First-principles data

| Compound | Symmetry | System | Functional | Remark | Result | expt. |
|---|---|---|---|---|---|---|
| (100) ordered Zr0.5Hf0.5Se2 surface | I-4m2 | 10.5 Å film | GGA-PBEsol | - | average nearest-neighbor distance 2.540 angstrom; geometric slab thickness excluding atomic radii 8.809 angstrom; closest atom–atom distance 2.463 angstrom | - |
| chalcopyrite ZnSiAs2 | I-42d | neutral Li_i, 32-atom cell, from the pure elements | SevenNet-0 (machine-learned potential) | - | energy of formation -0.73 eV | - |
| GeSi3C3Sn | P3m1 | In substituting for Ge, 1 in 4 | PET-OMat-S (machine-learned potential) | - | substitutional energy 0.00 eV | - |
| alpha-cristobalite SiO2 | P4_12_12 | - | GGA-PBE | doubtful: it includes the strain energy of another functional's geometry | formation energy -2.79 eV atom⁻¹ | formation enthalpy = -909.5 kJ/mol (α-cristobalite, 298 K) |
| Mg2SSe | P3m1 | (11-20) surface, 8.3 Å film | r2SCAN+D3(BJ) | - | theoretical minimum direct band gap 3.714 eV | - |
| orthorhombic GeSe | - | sheet, 3 layers | rev-vdW-DF2 | - | average nearest-neighbor distance 2.561 angstrom; thickness between the outermost atoms 13.66 angstrom; avg. interlayer spacing 5.537 angstrom | - |
| bcc In | - | Pb_In, 1 in 32 | revPBE | doubtful: the k-mesh, or the interpolation on it, may be too coarse | D(E) averaged from about 0.4 eV below to about 0.4 eV above E_F 0.572 states/eV per atom | - |
| Sb4As3Br3 | C2/m | - | r2SCAN+D3(BJ) | doubtful: it includes the strain energy of another functional's geometry | formation energy -0.22 eV atom⁻¹ | - |
| hexagonal close-packed Ag | - | neutral V_Ag, 36-atom cell | LDA | doubtful: the k-mesh, or the interpolation on it, may be too coarse | D(E) averaged from about 0.4 eV below to about 0.4 eV above E_F 0.299 states/eV per atom | - |
| zinc-blende CdS | F-43m | Cl substituting for S, 1 in 16 | AM05 | - | substitutional energy 0.57 eV | - |
| Ga2Al3As5 | I-4m2 | - | PET-MAD-S 1.6+D3(BJ) (machine-learned potential) | - | volume 22.5 A^3/atom | - |
| (0001) Li2AgP surface | P6_3/mmc | 11.5 Å film | GGA-PBEsol | - | D(E) averaged from about 0.2 eV below to about 0.2 eV above E_F 0.079 states/eV per atom | - |
| Y2Ga4ScAlN8 | P3m1 | - | GGA-PBEsol | - | harmonic mean of the directional hole effective masses 1.069 m0 | - |
| ordered Sn0.5Ge0.25Si0.25 | R3m | - | r²SCAN | - | D(E) averaged from about 0.4 eV below to about 0.4 eV above E_F 0.026 states/eV per atom | - |
| ZnSiP2 | P3m1 | - | GGA-PBE | doubtful: it includes the strain energy of another functional's geometry | formation energy -0.18 eV atom⁻¹ | ZnSiP2 (I-42d): formation enthalpy = -123.9 kJ/mol |
| (010) ordered AlP0.75As0.25 surface | Cm | 9.8 Å film | HSE06@PBE | - | electron affinity (EA) 4.34 eV | - |
| KI | Pm-3m | - | HSEsol | - | theoretical minimum direct band gap 4.491 eV | KI (rocksalt, Fm-3m): band gap = 6.2 eV |
| InGaPAs | R3m | neutral H interstitial, under -0.75% of biaxial strain in the (0001) plane (on the ordered crystal's own axes), 28-atom cell, from the pure elements | revPBE+D3(BJ) | doubtful: it includes the strain energy of another functional's geometry | energy of formation 1.54 eV | - |
| (110) cubic AlAs surface | - | 10.0 Å film | GGA-PBE | - | electron affinity (EA) 4.51 eV | AlAs (zincblende, F-43m): electron affinity = 3.5 eV (298 K) |
| 1T-TaS2 | - | - | GGA-PBE | - | D(E) averaged from about 0.2 eV below to about 0.2 eV above E_F 0.469 states/eV per atom; average Fermi velocity 5.558 10⁵ m/s | - |
| (11-20) ordered SnSe0.5Te0.5 surface | R-3m | 4.3 Å film | GGA-PBEsol | - | ionization potential (IP) 4.77 eV | - |
| Zn5SSe3Te | Imm2 | - | GGA-PBE | doubtful: it includes the strain energy of another functional's geometry | formation energy -0.58 eV atom⁻¹ | - |
| TaMoS2Se2 | P-6m2 | neutral V_Ta, under -3% of biaxial strain in the (0001) plane (on the ordered crystal's own axes), 24-atom cell, from the pure elements | MACE-MPA-0 (machine-learned potential) | doubtful: it includes the strain energy of another functional's geometry | energy of formation 3.61 eV | - |
| HfZrTiGeO8 | I-4 | - | r²SCAN | doubtful: it includes the strain energy of another functional's geometry | alloy formation enthalpy from the I-4 parent compounds HfZrTi2O8 and HfZrGe2O8 -7.792 meV atom⁻¹ | - |